According to MACE-MPA-0 (machine-learned potential), TiRuNb2O8 (C222) (remark: doubtful: the cell and its end members may not have kept one structure) has a mixing energy relative to TiNbO4 and RuNbO4 in the I-4m2 structure of -11.28 meV per atom.
According to PBE, a neutral molybdenum-site vacancy in ordered W0.5Mo0.5S2 (P-6m2) (supercell size: 24 atoms) has a computed largest energy gap near the Fermi level of 0.346 eV and a computed energy gap between occupied and unoccupied states of 0.000 eV. Experiment gives undoped W0.5Mo0.5S2 (alloy, P63/mmc) a band gap of 1.4 eV (photoluminescence at ambient conditions).
According to HSE06, a (11-20)-oriented surface of AgCuCl2 (P3m1) (3.9 Å thick) has an ionisation energy of 6.24 eV.
At the PBE level, a substitutional indium impurity at the molybdenum site in TiMoN2 (P63/mmc) (1 in every 8 substituted) shows a ΔE_sub of 3.97 eV.
According to PBEsol, a (001)-oriented surface of BaPtSi (P213) (13.3 Å thick) has a specific surface energy of 1.12 J/m^2.
At the PBEsol level, a substitutional manganese impurity at the chromium site in CrTiN2 (P4/mmm) (1 in every 8 substituted) shows a ΔE_sub of 0.31 eV.
According to PBEsol, a neutral silicon-site vacancy (8-fold site) in C49 TiSi2 (30-atom supercell, Si-rich conditions) has an E_f of 1.53 eV.
According to SevenNet-0 (machine-learned potential), Cu2SeSO8 (Amm2) has a formation enthalpy of -0.81 eV atom⁻¹.
According to WC, a substitutional cadmium impurity at the aluminum site in InAlGa2Sb4 (Pmm2) (1 in every 4 substituted) (remark: doubtful: it includes the strain energy of another functional's geometry) has a ΔE_sub of 0.70 eV.
According to PBEsol, a (001)-oriented surface of MoSi2-type Hf2Cu (I4/mmm) (22.0 Å thick) has an avg. NN distance rNN of 2.787 Å, a film thickness (nucleus to nucleus) of 19.75 Å and a shortest nearest-neighbor distance of 2.750 Å.
According to PBEsol, a substitutional germanium impurity at the gallium site in NaGaSi2O6 (C2/c) (1 in every 4 substituted) has a length of lattice vector a of 9.673 Å, a unit-cell edge length b of 8.773 Å, a lattice constant c of 5.319 Å, an average distance from the impurity site to the 6 nearest atoms of 2.083 Å and a change in cell volume per atom of 1.656 %.
At the r2SCAN level, a (010)-oriented surface of oP10-CrB4 (5.4 Å thick) shows a specific surface energy of 4.23 J/m^2.